Calculated properties

[revPBE+D3] delafossite CuGaO₂ (space group R-3m): calculated band gap = 0.9 eV [measured: band gap = 2.55 eV (powder, optical absorption)]
[PBE0] Cs₂AgSbCl₆ double perovskite, structure relaxed with r2SCAN+rVV10: calculated band gap = 2.8 eV
[HSE06] B1 LiH, geometry: r2SCAN: calculated band gap = 4.0 eV
[B3LYP] spinel Si₃N₄, geometry: r2SCAN: calculated band gap = 5.3 eV [measured: band gap = 4.8 eV (c (cubic))]